Calculated properties

* enargite-type Cu₃SbS₄, silicon on the antimony site, substituted fraction x = 1/4: r²SCAN electronic DOS in a window of about ±0.4 eV centered on the Fermi energy 0.309 states/eV per atom
* cubic VMo₃ (1 1 0) surface (#225), 6.5 Å slab: PBEsol specific surface energy 3.27 J/m2
* BiSbS2I2 (Pmn21): rev-vdW-DF2 directional harmonic mean hole mass ⟨1/mh*⟩⁻¹ 0.596 m0
* NiAgZn4 (C2/m), (100) surface, 12.9 Å film: r²SCAN electronic DOS in a window of about ±0.2 eV centered on the Fermi energy 0.304 states/eV per atom
* monoclinic Lu₄PdAuCu₂ (#6): rMS-RPBEl (remark: doubtful: it includes the strain energy of another functional's geometry) E_form -0.61 eV atom⁻¹
* BaSr3La2O6 (C2): HSE06 (remark: doubtful: it includes the strain energy of another functional's geometry) E_form -2.75 eV atom⁻¹
* orthorhombic TaPd₃ (0 0 1) surface (#59), 9.7 Å slab: EAM (force field) specific surface energy 1.34 J/m2
* Nb3WSi2C6 (P3m1), Ta substituting for Nb (site 1 of 3), 1 in 9: PBEsol electronic DOS in a window of about ±0.4 eV centered on the Fermi energy 0.443 states/eV per atom
* rhombohedral Co₃Ge₂ (101̄1) surface (#166), 16.6 Å slab: r²SCAN (remark: doubtful) specific surface energy 1.40 J/m2
* cubic FeCoNiAl (#216), neutral aluminum-on-nickel antisite defect, 32-atom host supercell: r²SCAN electronic DOS in a window of about ±0.4 eV centered on the Fermi energy 0.632 states/eV per atom, spin polarization around the Fermi energy -58.46 %, total spin magnetic moment of the cell 41.6 Bohr magnetons, largest on-site spin moment 3.181 Bohr magnetons
* V2GaC (R-3m), (11-20) surface, 4.4 Å film: r²SCAN specific surface energy 2.53 J/m2
* monoclinic La₅P₄Sb (#12), neutral lanthanum vacancy (next to 5 P and 1 Sb), 30-atom host supercell: BLYP electronic DOS in a window of about ±0.4 eV centered on the Fermi energy 0.496 states/eV per atom
* 4H-ZnS (P63mc), Te substituting for S (site 1 of 2), 1 in 16: r2SCAN+D3(BJ)-ATM+SOC calculated widest band gap in the vicinity of the Fermi level 2.117 eV, calculated energy separation between the highest filled and lowest empty states 2.117 eV [experiment: undoped ZnS (4H, P63mc): band gap = 3.85 eV]
* orthorhombic GeS₂ (#43): HSE06 calculated widest band gap in the vicinity of the Fermi level 3.543 eV, calculated energy separation between the highest filled and lowest empty states 3.543 eV [experiment: GeS2 (amorphous): optical gap = 3.07 eV]
* orthorhombic RuAl₆ (#63), antimony on the aluminum site (site 3 of 3), substituted fraction x = 1/24: r²SCAN substitutional energy 1.71 eV
* orthorhombic Ca₄AuGa₃ (#25), platinum on the gold site, substituted fraction x = 1/4: OFR2 electronic DOS in a window of about ±0.4 eV centered on the Fermi energy 0.646 states/eV per atom
* orthorhombic H₂MnOCl₂ (#62): r²SCAN largest on-site spin moment 4.348 Bohr magnetons
* triclinic Ba₂Se₃S (#1), neutral barium vacancy (site 2 of 2), 36-atom simulation cell, with respect to the elemental phases: r²SCAN formation enthalpy 6.92 eV
* monoclinic TaSn₂SSe₅ (#8): r2SCAN+D3(BJ)-ATM E_form -0.61 eV atom⁻¹
* monoclinic Ca₂PtRhSi₂ (#11): TPSS calculated band gap 0.00 eV
* rhombohedral V₃N₂ (0001) surface (#167), 4.7 Å slab: PBEsol electronic DOS in a window of about ±0.2 eV centered on the Fermi energy 1.344 states/eV per atom
* tetragonal Sr₂YTaO₆ (#87): DD-r2SCANH calculated band gap 6.32 eV [experiment: Sr2YTaO6 (P21/c): optical gap = 4.7 eV (at room temperature, from the onset of optical absorption)]
* IrGe4 (P3121), Mo substituting for Ge (site 1 of 3), 1 in 24: PBEsol electronic DOS in a window of about ±0.4 eV centered on the Fermi energy 0.294 states/eV per atom
* monoclinic PtRh₂CoAl₄ (#12): SG4 calculated band gap 0.00 eV
* Ta5Fe (P4/mmm), (110) surface, 9.0 Å film: vdW-DF-cx (remark: doubtful: it includes the strain energy of another functional's geometry) specific surface energy 2.99 J/m2
* monoclinic MgAl₂GeN₄ (#6), sulfur on the nitrogen site (next to 1 Al, 1 Ge and 2 Mg), substituted fraction x = 1/16: MACE-MPA-0 (machine-learned potential) substitutional energy 2.08 eV
* Th3P4-type La₃S₄, carbon on the sulfur site, substituted fraction x = 1/16: HISS (remark: doubtful: the average over energy may be far from the value at the Fermi level itself, and can even change the other way) electronic DOS in a window of about ±0.4 eV centered on the Fermi energy 0.429 states/eV per atom
* monoclinic Sc₅Fe (1 0 0) surface (#12), 15.3 Å slab: r²SCAN average nearest-neighbor distance 2.751 Å, film thickness measured between the outermost atomic centers 13.45 Å, minimum nearest-neighbour distance 2.606 Å
* Ga2Al3PAs4 (R3m): HSE06 calculated minimum direct band gap 1.960 eV
* TaCo2Al (Fm-3m), Ir substituting for Co, 1 in 16: PBEsol substitutional energy -0.24 eV
* orthorhombic Y₃AlC₃ (#51): SOGGA electronic DOS in a window of about ±0.4 eV centered on the Fermi energy 0.319 states/eV per atom
* monoclinic HfTiVTa₂C₅ (#6): r²SCAN electronic DOS in a window of about ±0.4 eV centered on the Fermi energy 0.311 states/eV per atom, mixing energy relative to Ti₂VTa₂C₅ and Hf₂VTa₂C₅ in the R3m structure 11.40 meV/atom